ordered Mg$_{0.25}$Cd$_{0.5}$Hg$_{0.25}$Te in Pm, monoclinic by BEEF-vdW → bulk modulus K 32 GPa
BiHf$_{2}$N in P6$_{3}$/mmc, hexagonal by PET-OMat-S (machine-learned potential) (remark: doubtful: it relaxed to a cell whose proportions differ from the given one's by over 8%; without LO-TO splitting) → highest phonon wavenumber at q = 0 (without LO–TO splitting) 457 cm-1
ordered Sn$_{0.5}$Ge$_{2.5}$C in R3m, rhombohedral, under biaxial strain of +1.5% in the (0001) plane by PBEsol → electronic DOS in a window of about ±0.2 eV centered on the Fermi energy 0.099 states/eV per atom, strain energy 4.342 meV/atom, average of the two in-plane principal stresses (tension taken as positive) 2.414 GPa
ordered BeTe$_{0.5}$Se$_{0.5}$ in Cmmm, orthorhombic by WC → harmonic average of the effective mass of holes over crystal directions 0.452 m0
Ge$_{2}$LaNi in R$\bar{3}$m, rhombohedral by PET-OMat-S (machine-learned potential) → formation energy per atom -0.7 eV atom⁻¹
ordered MgS$_{0.5}$Se$_{0.5}$ in P3m1, trigonal by r2SCAN → mean atomic volume 24 Å³/atom
Al$_{2}$InP$_{2}$Sb in Imm2, orthorhombic by PET-OMat-S+D3(BJ) (machine-learned potential) → modulus of rigidity (Hill average) 30.51 GPa, Young's modulus (Voigt–Reuss–Hill average) 79.44 GPa, Voigt-Reuss-Hill Poisson ratio ν$_{VRH}$ 0.302, empirical-model Hv 4.607 GPa, polycrystalline longitudinal sound velocity 5.177 km s⁻¹, polycrystalline transverse sound velocity 2.759 km s⁻¹
SrRh2B2 in Fddd by r2SCAN → electronic DOS in a window of about ±0.2 eV centered on the Fermi energy 0.189 states/eV per atom
AlN, under biaxial strain of -3.6% in the (10$\bar{1}$0) plane by PBEsol (remark: without LO-TO splitting) → highest phonon wavenumber at q = 0 (without LO–TO splitting) 755 cm-1 [expt.: AlN (F-43m): highest zone-centre phonon 646 cm⁻¹ (film, infrared spectroscopic ellipsometry)]
F$_{2}$Fe$_{2}$OPb$_{2}$S$_{2}$ in I4/mmm, tetragonal, at p = 4 GPa by HISS → magnetization M 0.9 μ_B/atom
SrScIn in P4/nmm by rev-vdW-DF2 → electronic DOS in a window of about ±0.4 eV centered on the Fermi energy 0.823 states/eV per atom
InSb, +2.4% uniaxial deformation along [110] by GAM (remark: without LO-TO splitting) → highest phonon wavenumber at q = 0 (without LO–TO splitting) 154 cm-1 [expt.: unstrained InSb (F-43m): highest zone-centre phonon 179.5 cm⁻¹ (300 K, THz-TDS and far-FTIR reflectivity)]
ordered VSe$_{1.5}$Te$_{0.5}$ in P$\bar{6}$m2, hexagonal, cell parameters taken from Mo$_{2}$Se$_{3}$Te by LDA → magnetization M 0.2 μ_B/atom
high-pressure delta-O$_{5}$V$_{2}$, under biaxial strain of +4.5% in the (010) plane, other dimensions fixed by PBEsol (remark: without LO-TO splitting) → highest phonon wavenumber at q = 0 (without LO–TO splitting) 924 cm-1 [expt.: unstrained O5V2 (layered O5V2 (PDF 41-1426), Pmmn): highest zone-centre phonon 996 cm⁻¹ (powder, operando Raman spectroscopy)]
CMg$_{2}$Sc$_{6}$ in Fm$\bar{3}$m, cubic, cell parameters taken from Mg$_{2}$Sc$_{6}$O by PBEsol (remark: doubtful) → λ$_{e}$-ph 0.559, electronic mean free path at T = 300 K 4.064 nm
CaNiSi$_{2}$ in R$\bar{3}$m, rhombohedral by MS1 → mean atomic volume 18 Å³/atom
BeO$_{2}$Rb$_{2}$ in Ibam, orthorhombic by SevenNet-0 (machine-learned potential) → mean atomic volume 18 Å³/atom
BInPSb in R3m, rhombohedral, -0.5% uniaxial deformation along [0001] by r2SCAN → mean lateral strain ε$_{lat}$ 0.095 %
AuCu$_{3}$Pt$_{2}$ in P4/mmm, tetragonal by PBEsol → formation energy per atom -0.1 eV atom⁻¹
AuCNb$_{2}$ in P6$_{3}$/mmc, hexagonal by r2SCAN → electronic DOS in a window of about ±0.2 eV centered on the Fermi energy 0.506 states/eV per atom
GaIr$_{2}$Ti in Fm$\bar{3}$m, cubic by MS0 → electronic DOS in a window of about ±0.2 eV centered on the Fermi energy 1.197 states/eV per atom, mean magnitude of the group velocity on the Fermi surface 1.924 10⁵ m/s
ZrS3 in P21/m, -3% uniaxial strain along [010] by LDA → strain energy 9.078 meV/atom, σ$_{uniaxial}$ (tensile > 0) -4.875 GPa
F$_{6}$InNa$_{2}$Tl in R3, rhombohedral by r2SCAN+D4 → m$_{e}$* 0.80 m0
Ag$_{2}$Ni$_{5}$Pd$_{3}$ in C2, monoclinic by r2SCAN+rVV10 → magnetization M 0.5 μ_B/atom
Cs$_{3}$FO$_{4}$Te in P$\bar{4}$3m, cubic by SevenNet-l3i5+D3(BJ) (machine-learned potential) (remark: without LO-TO splitting) → highest phonon wavenumber at q = 0 (without LO–TO splitting) 757 cm-1
AgAsBaO$_{4}$ in Cmcm, orthorhombic by r2SCAN → harmonic average of the effective mass of holes over crystal directions 1.598 m0
F$_{8}$InLi$_{5}$ in I$\bar{4}$m2, tetragonal by HSE06 → calculated min. direct gap 7.769 eV, harmonic average of the effective mass of holes over crystal directions 3.463 m0
AgHfZn$_{2}$ in Fm$\bar{3}$m, cubic by r2SCAN → electronic DOS in a window of about ±0.2 eV centered on the Fermi energy 0.432 states/eV per atom, mean magnitude of the group velocity on the Fermi surface 5.573 10⁵ m/s
AuCoCu in P3m1, trigonal, under biaxial strain of +3% in the (11$\bar{2}$0) plane by MACE-MPA-0 (machine-learned potential) (remark: without LO-TO splitting) → highest phonon wavenumber at q = 0 (without LO–TO splitting) 200 cm-1
Ag$_{2}$AuCa$_{3}$Pt$_{3}$Sr$_{3}$ in C2, monoclinic, under biaxial strain of +2.4% in the (100) plane by r2SCAN (remark: without LO-TO splitting) → highest phonon wavenumber at q = 0 (without LO–TO splitting) 173 cm-1
CdCu$_{2}$GeS$_{2}$Se$_{2}$ in Fmm2, orthorhombic by SevenNet-l3i5 (machine-learned potential) → mean atomic volume 22 Å³/atom
CsFr$_{3}$H$_{4}$Pt$_{2}$ in Amm2, orthorhombic by HSE06 (remark: doubtful: it includes the strain energy of another functional's geometry) → alloy formation enthalpy from the I4/mmm parent compounds Fr$_{2}$PtH$_{2}$ and Cs$_{2}$PtH$_{2}$ 0.555 meV/atom